DFT results

HSE06+D3(BJ) predicts that ordered Sc2S0.5Se1.5Te [R3m] has a calculated E_gap of 1.22 eV.

HSE06 predicts that Hg2BeTe3 [P-3m1] has a calculated E_gap of 0.00 eV.

SCAN0 gives high-pressure clinoenstatite (magnesium metasilicate) (shear strain of +3.6% between the [001] and [010] directions) a calculated E_gap of 7.81 eV. Experimentally, unstrained MgSiO3 (enstatite, Pbca) has a band gap of 8.8 eV (300 K, normal-incidence specular reflectance).

HSE06 predicts that ordered Ba0.75Sr0.25NiO2 [Imm2] (+1% strain along [001], no Poisson relaxation) has a calculated E_gap of 2.91 eV.

r²SCAN+D3(BJ) predicts that C16H28CuN2O2 [C2/c] ((100)-plane biaxial strain: -0.75%) has a calculated E_gap of 1.24 eV.

r²SCAN0 gives RaSr2Pb6As6 [P-31m] a calculated E_gap of 1.17 eV.

PBEsol gives Zn5In2S8 [I-4m2] (+0.8% uniaxial strain along [110]) a calculated E_gap of 1.51 eV. In the lab, unstrained Zn5In2S8 (hexagonal) shows a band gap of 2.84 eV.

HSE12 predicts that Pb2CdSnTe4 [R3m] has a calculated E_gap of 0.68 eV.

HSE12s predicts that HgAl2Po4 [I-4] (+3% biaxial strain in the (001) plane, other dimensions held) has a calculated E_gap of 0.80 eV.

HSE06 predicts that IrMgIn3 [Pm-3m] has a calculated E_gap of 0.00 eV.

BLYP gives SnO2 [Fd-3m] (-3.6% uniaxial strain along [110]) a calculated E_gap of 1.35 eV. In the lab, unstrained SnO2 (P42/mnm) shows a band gap of 3.6 eV (300 K, optical).

PBEsol predicts that LiCd2GaSe4 [I-4] has a calculated E_gap of 1.24 eV.

HSE12s predicts that CaGeTe2O8 [R-3m] has a calculated E_gap of 0.00 eV.

r2SCAN gives Y6ScGaN8 [P2/m] (+3% biaxial strain in the (001) plane) a calculated E_gap of 0.72 eV.

GW (G0W0 from PBEsol) gives I (iodine) [I4/mmm] (pressure: 4 GPa) a calculated E_gap of 0.00 eV. In experiments on I (Cmce) at ambient pressure, the band gap is 1.3 eV.

HSE06 predicts that KInPo [P21/m] (remark: doubtful: the k-points may have missed a band edge, or a crossing of bands) has a calculated E_gap of 0.21 eV.